Calculated properties

ordered Cd0.25Hg0.75S0.5Te0.5 (Amm2) was studied in Stillinger-Weber (force field), where its G_Hill equals 18.72 GPa, its isotropic Young's modulus in the Voigt–Reuss–Hill (VRH) scheme equals 49.97 GPa, its Poisson's ratio (Voigt–Reuss–Hill average) equals 0.335, its polycrystalline P-wave velocity equals 3.198 km/s, its transverse sound velocity vt of the polycrystalline aggregate equals 1.593 km/s and its Debye temperature derived from elastic moduli equals 173.0 K.

PtW4Ta5 (P4/mmm) was studied in MACE-MPA-0 (machine-learned potential), where its G_Hill equals 92.38 GPa, its isotropic Young's modulus in the Voigt–Reuss–Hill (VRH) scheme equals 249.4 GPa, its elastic stiffness constant C11 equals 427.6 GPa, its elastic stiffness constant C12 equals 204.8 GPa, its elastic stiffness constant C13 equals 206.5 GPa and its elastic stiffness constant C33 equals 402.8 GPa.

Within HSE06+D3, Sb2TeSeBr2 (Pm) is found to have a G_Hill of 10.37 GPa, an isotropic Young's modulus in the Voigt–Reuss–Hill (VRH) scheme of 26.05 GPa, an alloy formation enthalpy from the P3m1 parent compounds SbTeBr and SbSeBr of 3.050 meV/atom and a Poisson's ratio (Voigt–Reuss–Hill average) of 0.257.

ordered Fr2KI0.5Cl2.5 (P-3m1) was studied in PBEsol, where its G_Hill equals 6.45 GPa, its isotropic Young's modulus in the Voigt–Reuss–Hill (VRH) scheme equals 16.84 GPa, its elastic stiffness constant C11 equals 21.86 GPa, its elastic stiffness constant C12 equals 8.50 GPa, its elastic stiffness constant C13 equals 12.03 GPa and its elastic stiffness constant C33 equals 20.23 GPa.

SnCd2Br6 (C2/m) was studied in PET-MAD-S 1.6+D3(BJ) (machine-learned potential), where its G_Hill equals 9.04 GPa, its isotropic Young's modulus in the Voigt–Reuss–Hill (VRH) scheme equals 23.26 GPa and its Poisson's ratio (Voigt–Reuss–Hill average) equals 0.287.

SrAl2O4 (C2) was studied in GAM, where its G_Hill equals 42.88 GPa, its isotropic Young's modulus in the Voigt–Reuss–Hill (VRH) scheme equals 109.2 GPa, its Poisson's ratio (Voigt–Reuss–Hill average) equals 0.274, its polycrystalline P-wave velocity equals 6.358 km/s, its transverse sound velocity vt of the polycrystalline aggregate equals 3.550 km/s and its Debye temperature derived from elastic moduli equals 484.4 K.

Ti10Ga6N (P-31m) was studied in PET-OMAD-S (machine-learned potential), where its G_Hill equals 75.30 GPa, its isotropic Young's modulus in the Voigt–Reuss–Hill (VRH) scheme equals 187.4 GPa, its elastic stiffness constant C11 equals 240.3 GPa, its elastic stiffness constant C12 equals 78.01 GPa, its elastic stiffness constant C13 equals 76.81 GPa and its elastic stiffness constant C33 equals 170.8 GPa.

PtRu4Sc5 (P4/mmm) was studied in PET-OMat-S (machine-learned potential), where its G_Hill equals 48.37 GPa, its isotropic Young's modulus in the Voigt–Reuss–Hill (VRH) scheme equals 129.9 GPa, its elastic stiffness constant C11 equals 215.6 GPa, its elastic stiffness constant C12 equals 101.7 GPa, its elastic stiffness constant C13 equals 96.42 GPa and its elastic stiffness constant C33 equals 220.9 GPa.

ordered Ba1.5Sr1.5Sn0.5Ge0.5O (R-3m) was studied in r2SCAN, where its G_Hill equals 33.42 GPa, its isotropic Young's modulus in the Voigt–Reuss–Hill (VRH) scheme equals 80.35 GPa, its elastic stiffness constant C11 equals 90.31 GPa, its elastic stiffness constant C12 equals 22.47 GPa, its elastic stiffness constant C13 equals 22.62 GPa and its elastic stiffness constant C33 equals 88.75 GPa.

Sc2Te3 (R-3c) was studied in PBEsol, where its G_Hill equals 24.59 GPa, its isotropic Young's modulus in the Voigt–Reuss–Hill (VRH) scheme equals 63.74 GPa, its elastic stiffness constant C11 equals 76.50 GPa, its elastic stiffness constant C12 equals 32.99 GPa, its elastic stiffness constant C13 equals 41.24 GPa and its elastic stiffness constant C33 equals 87.33 GPa.

ordered In0.5Ga0.5BAs2 (P1) was studied in PBEsol (remark: doubtful: it relaxed to a cell whose proportions differ from the given one's by over 8%), where its G_Hill equals 56.92 GPa, its isotropic Young's modulus in the Voigt–Reuss–Hill (VRH) scheme equals 140.8 GPa, its Poisson's ratio (Voigt–Reuss–Hill average) equals 0.237, its empirically estimated Vickers hardness equals 8.595 GPa and its polycrystalline P-wave velocity equals 5.425 km/s.

Within MACE-MPA-0 (machine-learned potential), Ga2ZnMn5 (I4/mmm) is found to have a G_Hill of 56.97 GPa, an isotropic Young's modulus in the Voigt–Reuss–Hill (VRH) scheme of 146.9 GPa, an elastic stiffness constant C11 of 170.2 GPa, an elastic stiffness constant C12 of 74.84 GPa, an elastic stiffness constant C13 of 105.2 GPa and an elastic stiffness constant C33 of 135.0 GPa.

Al4Cu6NiCo (C2/m) was studied in PET-OMat-S (machine-learned potential), where its G_Hill equals 48.25 GPa, its isotropic Young's modulus in the Voigt–Reuss–Hill (VRH) scheme equals 128.4 GPa, its frequency of the highest optical mode at Γ in the computed cell equals 421.3 1/cm, its alloy formation enthalpy from the P-3m1 parent compounds NiCu3Al2 and CoCu3Al2 equals 5.137 meV/atom, its Poisson's ratio (Voigt–Reuss–Hill average) equals 0.331 and its polycrystalline P-wave velocity equals 5.387 km/s.

Sr2GeAsSb (P-1) was studied in PET-OMat-S (machine-learned potential), where its G_Hill equals 9.36 GPa, its isotropic Young's modulus in the Voigt–Reuss–Hill (VRH) scheme equals 25.30 GPa, its Poisson's ratio (Voigt–Reuss–Hill average) equals 0.352, its polycrystalline P-wave velocity equals 3.007 km/s, its transverse sound velocity vt of the polycrystalline aggregate equals 1.437 km/s and its Debye temperature derived from elastic moduli equals 150.7 K.

Within MACE-MPA-0 (machine-learned potential), Co2Ag2Cu3 (C2/m) is found to have a G_Hill of 34.62 GPa, an isotropic Young's modulus in the Voigt–Reuss–Hill (VRH) scheme of 94.39 GPa, a Poisson's ratio (Voigt–Reuss–Hill average) of 0.363, a polycrystalline P-wave velocity of 4.197 km/s, a transverse sound velocity vt of the polycrystalline aggregate of 1.945 km/s and a Debye temperature derived from elastic moduli of 273.3 K.

Within SevenNet-l3i5 (machine-learned potential), Mg4Ca3 (I4/mmm) is found to have a G_Hill of 8.96 GPa, an isotropic Young's modulus in the Voigt–Reuss–Hill (VRH) scheme of 24.06 GPa, an elastic stiffness constant C11 of 28.74 GPa, an elastic stiffness constant C12 of 23.15 GPa, an elastic stiffness constant C13 of 23.15 GPa and an elastic stiffness constant C33 of 34.18 GPa.

Within PET-OMAD-S (machine-learned potential), HfAgZn (I4mm) is found to have a G_Hill of 36.96 GPa, an isotropic Young's modulus in the Voigt–Reuss–Hill (VRH) scheme of 99.91 GPa, an elastic stiffness constant C11 of 133.2 GPa, an elastic stiffness constant C12 of 99.19 GPa, an elastic stiffness constant C13 of 101.8 GPa and an elastic stiffness constant C33 of 139.7 GPa.

NbTi2B4 (Immm) was studied in MACE-MPA-0 (machine-learned potential), where its G_Hill equals 205.9 GPa, its isotropic Young's modulus in the Voigt–Reuss–Hill (VRH) scheme equals 487.9 GPa, its Poisson's ratio (Voigt–Reuss–Hill average) equals 0.185, its polycrystalline P-wave velocity equals 9.855 km/s, its transverse sound velocity vt of the polycrystalline aggregate equals 6.127 km/s and its Debye temperature derived from elastic moduli equals 932.3 K.

Pt5V4Nb (P4/mmm) was studied in MACE-MPA-0 (machine-learned potential), where its G_Hill equals 122.0 GPa, its isotropic Young's modulus in the Voigt–Reuss–Hill (VRH) scheme equals 313.9 GPa, its elastic stiffness constant C11 equals 457.1 GPa, its elastic stiffness constant C12 equals 135.1 GPa, its elastic stiffness constant C13 equals 156.5 GPa and its elastic stiffness constant C33 equals 393.6 GPa.

Within SevenNet-l3i5 (machine-learned potential), Ga2Rh3V (P4/mmm) is found to have a G_Hill of 43.39 GPa, an isotropic Young's modulus in the Voigt–Reuss–Hill (VRH) scheme of 121.3 GPa, an elastic stiffness constant C11 of 261.2 GPa, an elastic stiffness constant C12 of 160.9 GPa, an elastic stiffness constant C13 of 170.3 GPa and an elastic stiffness constant C33 of 254.7 GPa.

Cu4AgCo (P4mm) was studied in EAM (force field), where its G_Hill equals 35.14 GPa, its isotropic Young's modulus in the Voigt–Reuss–Hill (VRH) scheme equals 95.80 GPa, its elastic stiffness constant C11 equals 162.8 GPa, its elastic stiffness constant C12 equals 65.09 GPa, its elastic stiffness constant C13 equals 112.1 GPa and its elastic stiffness constant C33 equals 170.6 GPa.

Within SevenNet-l3i5 (machine-learned potential), VTiNb2S5O3 (Cm) is found to have a G_Hill of 21.78 GPa, an isotropic Young's modulus in the Voigt–Reuss–Hill (VRH) scheme of 54.87 GPa, a frequency of the highest optical mode at Γ in the computed cell of 767.7 1/cm, a Poisson's ratio (Voigt–Reuss–Hill average) of 0.260, a polycrystalline P-wave velocity of 4.187 km/s and a transverse sound velocity vt of the polycrystalline aggregate of 2.386 km/s.

ordered TiNi6Al0.5Ga0.5 (I4/mmm) was studied in PET-OMat-S (machine-learned potential), where its G_Hill equals 90.48 GPa, its isotropic Young's modulus in the Voigt–Reuss–Hill (VRH) scheme equals 233.6 GPa, its frequency of the highest optical mode at Γ in the computed cell equals 326.2 1/cm, its alloy formation enthalpy from the P4/mmm parent compounds TiNi6Ga and TiNi6Al equals 0.686 meV/atom, its Poisson's ratio (Voigt–Reuss–Hill average) equals 0.291 and its polycrystalline P-wave velocity equals 6.152 km/s.

MnCo3Ga2 (Cmmm) was studied in r2SCAN (remark: doubtful), where its G_Hill equals 89.14 GPa, its isotropic Young's modulus in the Voigt–Reuss–Hill (VRH) scheme equals 227.2 GPa, its Poisson's ratio (Voigt–Reuss–Hill average) equals 0.274, its polycrystalline P-wave velocity equals 5.711 km/s, its transverse sound velocity vt of the polycrystalline aggregate equals 3.185 km/s and its Debye temperature derived from elastic moduli equals 465.2 K.

TiTaSi3C5 (Cm) was studied in PET-OMat-S (machine-learned potential), where its G_Hill equals 80.01 GPa, its isotropic Young's modulus in the Voigt–Reuss–Hill (VRH) scheme equals 210.1 GPa, its frequency of the highest optical mode at Γ in the computed cell equals 767.5 1/cm, its alloy formation enthalpy from the Cm parent compounds Ti2Si3C5 and Ta2Si3C5 equals -17.34 meV/atom, its Poisson's ratio (Voigt–Reuss–Hill average) equals 0.313 and its polycrystalline P-wave velocity equals 7.476 km/s.

Fe2MnGe (I4/mmm) was studied in PET-OMat-S (machine-learned potential), where its G_Hill equals 101.0 GPa, its isotropic Young's modulus in the Voigt–Reuss–Hill (VRH) scheme equals 265.4 GPa, its Poisson's ratio (Voigt–Reuss–Hill average) equals 0.314, its polycrystalline P-wave velocity equals 6.549 km/s, its transverse sound velocity vt of the polycrystalline aggregate equals 3.413 km/s and its Debye temperature derived from elastic moduli equals 504.4 K.

Zn2GeSi2O8 (C2/m) was studied in MACE-MPA-0 (machine-learned potential), where its G_Hill equals 70.73 GPa, its isotropic Young's modulus in the Voigt–Reuss–Hill (VRH) scheme equals 184.0 GPa and its Poisson's ratio (Voigt–Reuss–Hill average) equals 0.301.

Within PET-OMat-S (machine-learned potential), GaRh3Sc2 (P-3m1) is found to have a G_Hill of 65.59 GPa, an isotropic Young's modulus in the Voigt–Reuss–Hill (VRH) scheme of 171.3 GPa, an elastic stiffness constant C11 of 235.5 GPa, an elastic stiffness constant C12 of 103.6 GPa, an elastic stiffness constant C13 of 101.2 GPa and an elastic stiffness constant C33 of 239.5 GPa.

Within SevenNet-l3i5 (machine-learned potential), Pd3V (P6_3/mmc) is found to have a G_Hill of 45.46 GPa, an isotropic Young's modulus in the Voigt–Reuss–Hill (VRH) scheme of 125.2 GPa, an elastic stiffness constant C11 of 248.3 GPa, an elastic stiffness constant C12 of 145.7 GPa, an elastic stiffness constant C13 of 116.7 GPa and an elastic stiffness constant C33 of 274.1 GPa. In the lab, Pd3V (I4/mmm) shows a shear modulus of 75.5 GPa (ultrasonic sound velocities at 10 MHz).

Within EAM (force field), Cu2Ag3 (R-3m) is found to have a G_Hill of 32.95 GPa, an isotropic Young's modulus in the Voigt–Reuss–Hill (VRH) scheme of 90.05 GPa, an elastic stiffness constant C11 of 167.9 GPa, an elastic stiffness constant C12 of 87.96 GPa, an elastic stiffness constant C13 of 80.25 GPa and an elastic stiffness constant C33 of 178.9 GPa.

In2AlPdPt2Zr3 (Amm2) was studied in MACE-MPA-0 (machine-learned potential), where its G_Hill equals 43.90 GPa, its isotropic Young's modulus in the Voigt–Reuss–Hill (VRH) scheme equals 117.6 GPa, its frequency of the highest optical mode at Γ in the computed cell equals 296.6 1/cm, its Poisson's ratio (Voigt–Reuss–Hill average) equals 0.340, its polycrystalline P-wave velocity equals 4.279 km/s and its transverse sound velocity vt of the polycrystalline aggregate equals 2.108 km/s.

Within MACE-MPA-0 (machine-learned potential), ScInSi2O7 (C2) is found to have a G_Hill of 64.73 GPa, an isotropic Young's modulus in the Voigt–Reuss–Hill (VRH) scheme of 169.8 GPa, a frequency of the highest optical mode at Γ in the computed cell of 1083 1/cm, a Poisson's ratio (Voigt–Reuss–Hill average) of 0.311, a polycrystalline P-wave velocity of 7.630 km/s and a transverse sound velocity vt of the polycrystalline aggregate of 3.992 km/s.